DFT results

According to r²SCAN, rhombohedral Be<sub>2</sub>(BO<sub>3</sub>)F (R-3c, no. 167) has a volume of 10.1 Å³/atom. When Be2(BO3)F (R-3c) is measured, the volume is 10.16 Å³/atom (153 K, diffraction).

According to r²SCAN, orthorhombic WMn<sub>2</sub>B<sub>4</sub>(110) surface (Immm, no. 71) has a surface energy of 2.04 J/m2.

According to AFQMC on cohesion (against r2SCAN), rhombohedral Ca<sub>2</sub>InSbO<sub>6</sub> (R3, no. 146) has a correction by AFQMC to the cohesive energy of -0.07 eV per atom.

According to r²SCAN, rhombohedral C<sub>6</sub>H<sub>12</sub>PN<sub>3</sub> (R3m, no. 160) has a density of 1.39 g/cm³, an energy above competing phases of 235 meV/atom and a cohesive energy of 4.20 eV/atom.

According to r²SCAN, Fe3CoGa (Cm) has a bulk modulus of 165 GPa.

According to r²SCAN, monoclinic Cs<sub>3</sub>InO<sub>3</sub>(100) surface (P2<sub>1</sub>/c, no. 14) has a surface energy of 0.18 J/m2.

According to r²SCAN, monoclinic Y<sub>2</sub>MnCrO<sub>6</sub>(21-1) surface (P2<sub>1</sub>/c, no. 14) has a surface energy of 1.43 J/m2.

According to r²SCAN, orthorhombic NaP<sub>5</sub>(110) surface (Pnma, no. 62) has an ionization energy of 5.06 eV.